Simulation summary

Pd<sub>2</sub>LaSb<sub>2</sub> in P4/nmm was studied in LDA, where its ΔE<sub>f</sub> equals -0.91 eV/atom.

Experimentally, CsI3 (Pnma) has a formation enthalpy of -361.9 kJ/mol (298.15 K, National Bureau of Standards evaluation of measurements). CsI<sub>3</sub> in Pnma was studied in r2SCAN, where its ΔE<sub>f</sub> equals -1.14 eV/atom.

A sheet of WMoSeSTe2 was studied in PBE, where its ΔE<sub>f</sub> equals -0.41 eV/atom.

HfSnSiGeO8 in Cm was studied in MACE-MPA-0 (machine-learned potential), where its ΔE<sub>f</sub> equals -2.42 eV/atom.

Within LDA, ordered Mg<sub>0.2</sub>Zn<sub>0.8</sub>S in R3m is found to have a ΔE<sub>f</sub> of -1.01 eV/atom.

ordered W<sub>0.5</sub>Mo<sub>0.5</sub>Si<sub>2</sub> in I4<sub>1</sub>/amd was studied in PBE (remark: doubtful: it includes the strain energy of another functional's geometry), where its ΔE<sub>f</sub> equals -0.42 eV/atom.

Cr<sub>2</sub>CN in P-3m1 was studied in PBEsol (remark: doubtful), where its ΔE<sub>f</sub> equals -0.21 eV/atom.

Within PBE, Al<sub>3</sub>In<sub>3</sub>N<sub>4</sub>P<sub>2</sub> in P3m1 is found to have a ΔE<sub>f</sub> of -0.24 eV/atom.

Within PBEsol+D3, Hg<sub>2</sub>Cd<sub>3</sub>S<sub>4</sub>Se in R3m (remark: doubtful: it includes the strain energy of another functional's geometry) is found to have a ΔE<sub>f</sub> of -0.50 eV/atom.

TiCrCuS<sub>4</sub> in Imma was studied in MACE-MPA-0 (machine-learned potential), where its ΔE<sub>f</sub> equals -0.91 eV/atom.

ordered Ta<sub>0.25</sub>Nb<sub>0.75</sub>Al<sub>3</sub> in Pmmm was studied in PBE, where its ΔE<sub>f</sub> equals -0.40 eV/atom.

ordered NbAs<sub>1.5</sub>P<sub>0.5</sub> in Cm was studied in r2SCAN, where its ΔE<sub>f</sub> equals -0.64 eV/atom.

As measured, ZnSiO3 (phase not stated) has a formation enthalpy of -1260 kJ/mol (298 K). ZnSiO3 in C2/m was studied in PBE+rVV10L (remark: doubtful: it includes the strain energy of another functional's geometry), where its ΔE<sub>f</sub> equals -2.11 eV/atom.

Within PBEsol, ordered Hf<sub>0.5</sub>Zr<sub>0.5</sub>N in P-6m2 (remark: doubtful: it includes the strain energy of another functional's geometry) is found to have a ΔE<sub>f</sub> of -1.88 eV/atom.

Ga<sub>2</sub>BSb<sub>3</sub> in Cc was studied in r2SCAN (remark: doubtful: it includes the strain energy of another functional's geometry), where its ΔE<sub>f</sub> equals 0.03 eV/atom.

HgCdSeTe in P3m1 was studied in PBE, where its ΔE<sub>f</sub> equals -0.36 eV/atom.

ZrHfY<sub>4</sub>Si<sub>2</sub>O<sub>14</sub> in Cm was studied in MACE-MPA-0 (machine-learned potential), where its ΔE<sub>f</sub> equals -3.48 eV/atom.

ordered PdSi<sub>0.25</sub>Ge<sub>0.75</sub> in P2<sub>1</sub>/m was studied in PBEsol, where its ΔE<sub>f</sub> equals -0.54 eV/atom.

PdRbCsBr<sub>5</sub>Cl in Imm2 was studied in PBEsol, where its ΔE<sub>f</sub> equals -1.18 eV/atom.

Within MACE-MPA-0 (machine-learned potential), In3GaPAs2Sb in Pm is found to have a ΔE<sub>f</sub> of -0.22 eV/atom.

SnGe2SeTe2 in Cm was studied in PET-OMat-S (machine-learned potential), where its ΔE<sub>f</sub> equals -0.19 eV/atom.

Within PBE+D3(BJ), an ultrathin sheet of TiZrHf<sub>2</sub>S<sub>8</sub> in C2/m (1L nanosheet) is found to have a ΔE<sub>f</sub> of -1.51 eV/atom.

Within PET-MAD-S 1.6 (machine-learned potential), Hf<sub>2</sub>Te<sub>2</sub>HF<sub>3</sub> in Fmmm is found to have a ΔE<sub>f</sub> of -2.01 eV/atom.

Within PBE+D3(BJ), Na2HgO2 in I4/mmm (remark: doubtful: it includes the strain energy of another functional's geometry) is found to have a ΔE<sub>f</sub> of -1.15 eV/atom.